crystal & space group & method & volume [Å³ per atom] & measured \\
\hline
cubic perovskite RuCaO$_{3}$ & - & DFT (PBE) & 12.0 & RuCaO3 (Pnma): volume 11.29 Å³/atom (diffraction) \\
Zn$_{4}$PtMn$_{3}$ & Cmmm, orthorhombic & DFT (PBEsol) & 13.2 & - \\
B4 MgO & - & rigid-ion Morse (force field) & 12.1 & MgO (Fm-3m): volume 9.35 Å³/atom (300 K, diffraction) \\
InAlGaP$_{3}$ & P3m1, trigonal & DFT (PBEsol) & 21.9 & - \\